DFT results

Formula	Space group	System	experiment	Functional	Remark	Result
scheelite-type ScVO4	-	vanadium-site Ti, 1-in-8 replacement	undoped ScVO4 (I41/amd): optical gap 3.49 eV (77 K, lowest band of the luminescence excitation spectrum)	HSE06	doubtful: a hybrid seldom loses a moment, so this one has probably kept a false state from its start	theoretical maximum bandgap in the neighbourhood of the Fermi energy 3.669 eV; theoretical HOMO-LUMO gap 0.000 eV; total spin moment per cell 0.000 μB; largest local magnetic moment (spin contribution) 0.000 μB
TiV3O8	Pm	neutral vacancy on the vanadium sublattice (site 1 of 3), calculated in a cell of 24 atoms	-	r2SCAN+rVV10	-	theoretical maximum bandgap in the neighbourhood of the Fermi energy 1.797 eV; theoretical HOMO-LUMO gap 0.243 eV
GeBi4Te7	P-3m1	Bi-site Pt (site 2 of 2), 1-in-12 replacement	undoped GeBi4Te7 (layered, alternating Bi2Te3 quintuple and GeBi2Te4 septuple layers, PbBi4Te7 type, P-3m1): band gap 0.17 eV (single crystal, 23 K, ARPES)	BEEF-vdW	-	theoretical maximum bandgap in the neighbourhood of the Fermi energy 0.304 eV; theoretical HOMO-LUMO gap 0.000 eV
KHO	P21/c	-	-	r2SCAN+D3(BJ)	-	theoretical maximum bandgap in the neighbourhood of the Fermi energy 4.691 eV; theoretical HOMO-LUMO gap 4.691 eV
TiSi3C4	Amm2	-	-	PBE0-1/3	-	theoretical maximum bandgap in the neighbourhood of the Fermi energy 3.664 eV; theoretical HOMO-LUMO gap 3.664 eV
Mg2Zn3Se3Te2	Cm	neutral Te-on-Se antisite (site 3 of 3), calculated in a cell of 30 atoms	-	r2SCAN	-	theoretical maximum bandgap in the neighbourhood of the Fermi energy 2.047 eV; theoretical HOMO-LUMO gap 2.047 eV
ZnSiO3	Ibam	Si-site Sb, 1-in-12 replacement	-	PBEsol	-	theoretical maximum bandgap in the neighbourhood of the Fermi energy 2.320 eV; theoretical HOMO-LUMO gap 0.622 eV
fergusonite LaNbO4	C2/c	Nb-site Ir, 1-in-4 replacement	LaNbO4 (C2/c): optical gap 4.35 eV (from a fit that allows for excitons, at an unstated temperature, by diffuse reflectance, on a powder)	DD-RSH-CAM	-	theoretical maximum bandgap in the neighbourhood of the Fermi energy 2.960 eV; theoretical HOMO-LUMO gap 2.960 eV; total spin moment per cell 2 μB; largest local magnetic moment (spin contribution) 1.249 μB
hexagonal Li3Sb	P63/mmc	-	band gap 1.0 eV (α, Na3As type, thermal gap, approximate)	r2SCANh	-	theoretical maximum bandgap in the neighbourhood of the Fermi energy 1.265 eV; theoretical HOMO-LUMO gap 1.265 eV
Ba2CaAl2P4	C2/m	-	-	PBEsol+D3(BJ)	-	theoretical maximum bandgap in the neighbourhood of the Fermi energy 0.348 eV; theoretical HOMO-LUMO gap 0.348 eV
Ba2ZnAsSb	P2_1/m	As-site Se, with 25% selenium	-	HSE06	-	theoretical maximum bandgap in the neighbourhood of the Fermi energy 0.861 eV; theoretical HOMO-LUMO gap 0.000 eV
InAl2BAs4	R3m	-	-	HISS	-	theoretical maximum bandgap in the neighbourhood of the Fermi energy 0.364 eV; theoretical HOMO-LUMO gap 0.364 eV